Computed values

cuprite (Cu2O), +1.5% uniaxial strain along [111]; HSE12s; calculated smallest direct gap 2.269 eV [observed: unstrained Cu2O (cubic, Pn-3m): band gap 2.17 eV (298 K)]
HgMn3S2Te2 (R3m); r2SCAN+rVV10 (remark: not the ground state); net moment 1.87 μB per atom
AsSeI (P2_1/m, no. 11); rVV10; volume 31.1 Å³ per atom [observed: AsSeI (P21/c): volume 30.09 Å³/atom (diffraction)]
SrZn2Si2N (Fmmm, no. 69); HISS; density of states within about 0.4 eV of the Fermi level 0.157 states/eV per atom; highest zone-centre vibration of the computed cell 1075 cm⁻¹
Mg2TaN3 (C2/c); PET-OMAD-S (machine-learned potential); shear modulus (Hill average) 71.43 GPa; Young's modulus (Hill average) 185.1 GPa; Poisson's ratio (Hill average) 0.296; longitudinal speed of sound in a polycrystal 6.327 km/s; transverse speed of sound in a polycrystal 3.408 km/s; elastic Debye temperature 491.8 K
marcasite-type RuTe2; v2-sregTM; calculated band gap 0.53 eV [observed: RuTe2 (phase not stated): band gap 0.25 eV (thermal gap)]
In2Al3As4Sb (Cm, no. 8); HSE06; volume 26.1 Å³ per atom
Sc3AlN4 (Pmmn, no. 59); PBEsol; calculated smallest direct gap 0.224 eV
BaZrN2 (P4/nmm), at 16 GPa; r2SCAN (remark: doubtful: two programs disagree under PBEsol); mean electronic relative permittivity 7.188; long-wavelength refractive index (mean over directions) 2.681
Zr2InS (R3m, no. 160); PET-MAD-S 1.6 (machine-learned potential) (remark: doubtful: it relaxed to a cell whose proportions differ from the given one's by over 8%); volume 20.6 Å³ per atom
CaH2 (P4_2/mnm, no. 136); WC (remark: doubtful: it includes the strain energy of another functional's geometry); energy relative to the Pnma structure 156.9 meV/atom
Ta5Al (Cmmm, no. 65); r2SCAN; density of states within about 0.2 eV of the Fermi level 0.931 states/eV per atom
TiVSi2 (Immm, no. 71); HSE06 (remark: doubtful: it includes the strain energy of another functional's geometry); energy of formation -0.49 eV per atom
AuAlSe2 (P4_2/m, no. 84); vdW-DF2; hole mass (harmonic mean over directions) 0.915 m_e; shear modulus (Hill average) 5.94 GPa; Young's modulus (Hill average) 15.01 GPa; elastic constant C11 14.69 GPa; elastic constant C12 2.65 GPa
Al3PAs2 (I-4m2); r2SCAN (remark: doubtful); mean electron mass 0.32 electron masses
Cu3Au-type PtCu3, +3% uniaxial strain along [110]; HSE06; volume 12.9 Å³ per atom